| formula | symmetry | system | functional | remark | result | expt. |
|---|---|---|---|---|---|---|
| AgAl$_{2}$Cd$_{4}$Ir | R3m | at 15 GPa | PET-OMat-S (machine-learned potential) | - | mean atomic volume 16.3 Å^3/atom | - |
| GeO$_{7}$Sc$_{2}$Zr | Cmc2$_{1}$ | - | TPSS | doubtful: it includes the strain energy of another functional's geometry | enthalpy of formation -2.87 eV per atom | - |
| Ba$_{2}$O$_{6}$SnZr | P4/mmm | -1.5% uniaxial strain along [001] | DFT (PBEsol) | - | mean atomic volume 14.2 Å^3/atom | - |
| B$_{2}$CoFe | I-4m2 | +2% uniaxial strain along [100], other dimensions held | MACE-MPA-0 (machine-learned potential) | - | strain-induced change in total energy 3.272 meV per atom; uniaxial tensile stress (negative in compression) 6.634 GPa | - |
| LaMg$_{2}$Pd$_{9}$ | R-3m | on the lattice of Mg2LaNi9 | LAK | - | density of states N(E) averaged over approximately E$_{F}$ ± 0.4 eV 0.488 states/eV per atom | - |
| Hg2STe | P-4m2 | +0.5% uniaxial strain along [001] | r2SCAN+rVV10 | - | mean atomic volume 30.2 Å^3/atom | - |
| dilithium sulfide (Li$_{2}$S) | P4$_{2}$/mnm | - | PBEsol+D3(BJ) | - | mean atomic volume 17.2 Å^3/atom | Li2S (Fm-3m): volume 15.62 Å³/atom (diffraction) |
| stannic selenide (SnSe$_{2}$) | - | freestanding sheet | DFT (PBE) | without LO-TO splitting | highest phonon wavenumber at q = 0 (without LO–TO splitting) 253 cm-1 | - |
| GaN$_{2}$Sc | P3m1 | +3.6% shear strain between [11-20] and [0001] | SevenNet-l3i5 (machine-learned potential) | - | strain-induced change in total energy 2.499 meV per atom; shearing stress (τ) 1.685 GPa | - |
| Ni2AuAlSb2 | R3m | -2.4% biaxial strain in the (0001) plane | MACE-MPA-0 (machine-learned potential) | - | mean atomic volume 18.0 Å^3/atom | - |
| HfWO4 | P21/c | +0.5% uniaxial strain along [010] | DFT (PBE) | - | mean atomic volume 12.2 Å^3/atom | - |
| Hg2SeS | P-4m2 | -3.6% biaxial strain in the (100) plane, other dimensions held | DFT (LDA) | - | average nearest-neighbour interatomic distance 2.496 angstrom; smallest first-neighbour distance of mercury 2.472 angstrom; longest Hg–neighbour distance in the first coordination sphere 2.573 angstrom | - |
| Pb$_{4}$STe$_{3}$ | Pm | - | DFT (PBEsol) | - | theoretical minimum direct band gap 0.404 eV | - |
| IrOsS$_{4}$ | P2/m | on the lattice of OsIrSe4 | DFT (r2SCAN) | - | density of states N(E) averaged over approximately E$_{F}$ ± 0.2 eV 0.923 states/eV per atom | - |
| behierite (BO$_{4}$Ta) | - | - | DFT (PBE) | - | mean atomic volume 9.1 Å^3/atom | volume 8.82 Å³/atom (diffraction) |
| β-tritin tetranitride | - | - | HSE06@PBE | - | theoretical minimum direct band gap 1.298 eV | Sn3N4 (Fd-3m): band gap 1.6 eV (powder, soft X-ray absorption and emission spectroscopy) |
| cubic trisilicon tetranitride | - | - | revPBE | doubtful: it includes the strain energy of another functional's geometry | structural energy difference relative to the P63/m form 162.6 meV per atom | - |
| CuGeO$_{4}$Sn$_{2}$ | Cm | - | rev-vdW-DF2 | - | magnetization M 0.05 μ_B/atom | - |
| O$_{4}$TiW | Cmmm | -0.5% biaxial strain in the (100) plane | DFT (PBE) | - | density of states N(E) averaged over approximately E$_{F}$ ± 0.2 eV 0.611 states/eV per atom; strain-induced change in total energy 0.942 meV per atom; ⟨σ$_{∥}$⟩ (tension positive) -2.799 GPa | - |
| TiVCr2C2 | P4mm | - | DFT (PBEsol) | - | enthalpy of formation -0.49 eV per atom | - |
| BaSn5 | P6/mmm | - | DFT (r2SCAN) | without LO-TO splitting | highest phonon wavenumber at q = 0 (without LO–TO splitting) 127 cm-1 | - |
| MoSSe | P6$_{3}$mc | +2.25% biaxial strain in the (0001) plane | PBE+D3(BJ) | - | strain component in the direction normal to (0001) -0.810 % | - |
| PtSe$_{8}$SnV$_{2}$ | P3m1 | -1% biaxial strain in the (0001) plane | rev-vdW-DF2 | - | density of states N(E) averaged over approximately E$_{F}$ ± 0.4 eV 0.499 states/eV per atom; spin polarization P close to the Fermi level 62.96 %; max. atomic spin moment m$_{s}$ 1.287 μ_B; strain-induced change in total energy 1.679 meV per atom; ⟨σ$_{∥}$⟩ (tension positive) -1.274 GPa | - |
| spinel cadmium selenochromite | Fd-3m | - | DFT (PBE) | - | max. atomic spin moment m$_{s}$ 2.997 μ_B | - |